Simulation summary

| formula | space group | case | functional | V/N [Å3/atom] | experiment |
|---|---|---|---|---|---|
| Nb₃CN₂ | Amm2, No. 38 | - | PBEsol | 11 | - |
| TiAuGa | F-43m | -1.2% biaxial strain in the (001) plane | r2SCAN | 18 | - |
| Li₂CdSnTe₄ | I4̄2m, No. 121 | - | PBEsol | 32 | - |
| NbSe₂H | R3m, No. 160 | - | vdW-DF | 19 | - |
| K2NaH2F | Cmcm | - | vdW-DF-cx | 19 | - |
| BeCu₂SiS₄ | I4̄2m, No. 121 | - | r2SCAN | 17 | - |
| YVO₄ | I4₁/amd, No. 141 | - | PBEsol | 13 | volume 13.28 Å³/atom (diffraction) |
| MgTl₂SiSe₄ | I4̄2m, No. 121 | biaxial ε_∥ = +2%, (001) plane | PET-OMAD-S (machine-learned potential) | 26 | - |